Computed values

PBEsol run on In2Al4AsSb5 (P1), neutral vacancy on the Al sublattice (V_Al) (site 1 of 4), 24-atom supercell, referenced to the pure elements finished: defect formation energy = 2.51 eV
r2SCAN run on LaLuSc2O6 (Imm2) finished: lattice constant a = 5.679 Å, lattice constant b = 8.062 Å, lattice constant c = 5.582 Å
PET-MAD-S 1.6 (machine-learned potential) run on Ag4Cu (P4/nmm), (100) slab, 7.1 Å thick film finished: surface energy = 1.17 J/m²
LDA run on zinc-blende ZnS finished: volume = 19.0 Å³ per atom [experiment: volume = 19.78 Å³/atom (diffraction)]
PBEsol run on Cd3Hg2S2Te3 (R3m), (11-20) slab, 4.4 Å thick film finished: computed smallest direct gap = 1.648 eV
MACE-MPA-0 (machine-learned potential) run on Ta3CN2 (P-6m2), H incorporated on the N sublattice (H_N) (site 1 of 2), substituted fraction x = 1/16 finished: substitution energy = 2.67 eV
MACE-MPA-0 (machine-learned potential) run on Cs4PtO4 (C2/m) finished: bulk modulus = 19 GPa
PBEsol run on InGa6AlP8 (P1), neutral vacancy on the Ga sublattice (V_Ga) (site 4 of 6), 32-atom supercell, referenced to the pure elements finished: defect formation energy = 2.76 eV
LDA run on RuNiCu (P3m1) finished: density of states within about 0.4 eV of the Fermi level = 1.206 states/eV per atom
r2SCAN run on CoNi2RuCu3 (Imm2) finished: density of states within about 0.4 eV of the Fermi level = 0.886 states/eV per atom, spin polarisation near the Fermi level = -44.63 %, largest spin moment on one atom = 1.960 μB, energy of mixing from CoNi3Cu3 and CoRu3Cu3 in the Imm2 structure = 51.72 meV/atom
HSE06 run on SrInP (Pnma), (100) slab, 7.4 Å thick film (remark: doubtful: this k-mesh is coarse for a metal) finished: work function = 3.61 eV
DD-RSH-CAM run on SO3 (P2_1/c), Nb incorporated on the S sublattice (Nb_S), substituted fraction x = 1/8 finished: computed gap between filled and empty levels = 7.099 eV, net spin moment of the cell = 1 μB, largest spin moment on one atom = 0.789 μB
PBEsol run on NaCr3O8 (C2/m), P incorporated on the O sublattice (P_O) (site 3 of 3), substituted fraction x = 1/24 finished: substitution energy = 5.01 eV
PBEsol run on TiPt2Zn2 (C2/m), (001) slab, 4.4 Å thick film finished: density of states within about 0.2 eV of the Fermi level = 0.669 states/eV per atom
PBEsol run on TiRhCo2 (P4/mmm), Ir incorporated on the Rh sublattice (Ir_Rh), substituted fraction x = 1/8 finished: density of states within about 0.4 eV of the Fermi level = 1.265 states/eV per atom
LDA run on MoZnInF6 (P312), (11-20) slab, 11.0 Å thick film (remark: doubtful: it includes the strain energy of another functional's geometry) finished: surface energy = 0.72 J/m²